Simulation summary

LDA predicts that Ni1 Pt1 Si2 (100) (Pmn2<sub>1</sub>) (5.2 Å thin film) has a work function φ of 4.8 eV.
r2SCAN gives Ag2 Ge1 O3 (100) (Pmmn) (7.6 Å thin film) an electron affinity χ of 5.4 eV.
non-SCC DFTB (tight binding) predicts that the (110) face of stishovite (SiO<sub>2</sub>) (P4<sub>2</sub>/mnm) (11.9 Å thin film) has an E<sub>surf</sub> of 0.7 J/m2. When SiO2 (amorphous) is measured, the mean surface energy is 0.259 J/m² (296 K, surface enthalpy, dried precipitated silica gel, heat of solution calorimetry).
r2SCAN gives Al1 Ba1 Si1 (11-20) (P-6m2) (8.6 Å thin film) a mean density of states in a window of roughly ±0.2 eV centred on E<sub>F</sub> of 0.555 states/eV per atom.
SevenNet-l3i5 (machine-learned potential) predicts that C5 Ti8 (R-3m) has an average volume per atom of 12 Å³ per atom.
PBEsol predicts that HoBi (Fm-3m) (remark: doubtful) has a ΔE<sub>f</sub> of -0.9 eV/atom. Experimentally, it has a formation enthalpy of -224 kJ/mol (powder, 298 K, high-temperature direct synthesis calorimetry).
MACE-MPA-0 (machine-learned potential) predicts that Pd2TeSe3 (P21) has an average volume per atom of 22 Å³ per atom.
r2SCAN predicts that Pd1 Pt1 (100) (P4/nmm) (5.5 Å thin film) has a work function φ of 5.2 eV.
PET-OMat-S (machine-learned potential) gives Al6 Co2 Cu1 Ni3 (Pmm2) an average volume per atom of 12 Å³ per atom.
r2SCAN gives a neutral missing O atom (6-fold site) in Ba3 K1 O9 Ru2 (P6<sub>3</sub>/mmc) (30-atom supercell, elemental reference states) (remark: doubtful: it includes the strain energy of another functional's geometry) a formation energy E<sub>f</sub> of 2.7 eV.
r2SCAN predicts that Ag incorporated on the Cd sublattice in As2 Cd1 (I4<sub>1</sub>22) (on 1 of 8 sublattice sites) has an energy of substitution of 1.2 eV.
PBEsol gives a neutral S interstitial in CdZnS2 (P3m1) (32-atom cell, from the pure elements) a formation energy E<sub>f</sub> of 1.5 eV.
PBEsol gives Pd1 S1 Se1 (Pca2<sub>1</sub>) an a-axis lattice constant of 5.629 Å, a unit cell dimension b of 7.350 Å, a unit cell dimension c of 5.718 Å, a ρ of 6.105 g/cm^3, a mean NN distance of 2.278 Å and a separation of the closest pair of atoms of 2.251 Å.
r2SCAN predicts that B incorporated on the C sublattice in C1 Hf3 N2 (C2/m) (on 1 of 5 sublattice sites) has a mean density of states in a window of roughly ±0.4 eV centred on E<sub>F</sub> of 0.225 states/eV per atom.
PBEsol+D3 predicts that As3 Ga2 In4 P3 (P3m1) has a theoretical gap between the highest occupied and lowest unoccupied levels of 0.088 eV.
PET-OMat-S (machine-learned potential) gives a neutral H interstitial in Pd2Si (P31m) (27-atom cell, Si-rich) a formation energy E<sub>f</sub> of 0.7 eV.
LDA predicts that ordered Hf<sub>0.5</sub>Zr<sub>0.5</sub>O<sub>2</sub> (010) (Pc) (15.0 Å thin film) has an electron affinity χ of 3.8 eV.
PBE+D3(BJ) predicts that a two-dimensional structure of S1 Se1 W1 (R3m) (3-layer slab) has a mean NN distance of 2.453 Å, a thickness t measured between outermost atomic centres of 15.79 Å and a mean layer spacing of 6.263 Å.
rev-vdW-DF2 predicts that a neutral missing Te atom (next to 3 Ta) in Ta1 Te4 W1 (P-6m2) (24-atom supercell, elemental reference states) has a formation energy E<sub>f</sub> of 2.4 eV.
r²SCAN+D3(BJ) predicts that ThSiO4 (I41/amd) has a static ε<sub>r</sub> of 12.
r2SCAN gives O2 Pb1 Zn1 (P4mm) a conduction-band effective mass of 0.71 m0.
PBE predicts that a neutral Pt vacancy in HfPtSi (Pnma) (24-atom cell) has a mean radial shift ⟨Δr⟩ of the defect's first neighbours (negative if inward) of -0.045 Å and a displacement d<sub>max</sub> of the most displaced host atom of 0.132 Å.
r2SCAN gives ordered GaP<sub>0.5</sub>As<sub>0.5</sub> (11-20) (R3m) (7.8 Å thin film) (remark: doubtful: it includes the strain energy of another functional's geometry) an E<sub>surf</sub> of 0.8 J/m2.
MACE-MPA-0 (machine-learned potential) gives In1 Sc2 (10-10) (P6<sub>3</sub>/mmc) (8.6 Å thin film) an E<sub>surf</sub> of 1.2 J/m2.
MS2 gives Ba1 Cs4 Na7 (P-3m1) (remark: doubtful: it includes the strain energy of another functional's geometry) a ΔE<sub>f</sub> of 0.1 eV/atom.
PBE gives a neutral Ru antisite on the Hf site in Hf1 Ru2 Si2 Sr1 (P4mm) (periodic cell with 24 atoms) a mean radial shift ⟨Δr⟩ of the defect's first neighbours (negative if inward) of -0.046 Å and a displacement d<sub>max</sub> of the most displaced host atom of 0.279 Å.
SCAN gives ordered Sc<sub>0.5</sub>Ga<sub>0.5</sub>N (P3m1) a theoretical direct band gap of 2.476 eV.
PBE predicts that C1 Ge1 Si2 (11-20) (R3m) (3.5 Å thin film) has an ionization energy of 4.8 eV.
PBE+D3 predicts that Ge1 O2 (001) (I4<sub>1</sub>/amd) (11.4 Å thin film) has an E<sub>surf</sub> of 2.0 J/m2.
LDA gives Bi incorporated on the Te sublattice (site 2 of 4) in ordered W<sub>0.25</sub>Mo<sub>0.75</sub>SeTe (P3m1) (on 1 of 12 sublattice sites) (remark: doubtful: it includes the strain energy of another functional's geometry) an energy of substitution of 1.3 eV.
PBEsol gives dhcp Al (0001) (16.6 Å thin film) a work function φ of 4.2 eV. Experiment gives Al (fcc, Fm-3m) a work function of 4.08 eV.
SevenNet-l3i5 (machine-learned potential) gives Al1 O4 Ta1 (Cmc2<sub>1</sub>) an average volume per atom of 12 Å³ per atom. As measured, Al1 O4 Ta1 (C2/m) has a volume of 11.73 Å³/atom (diffraction).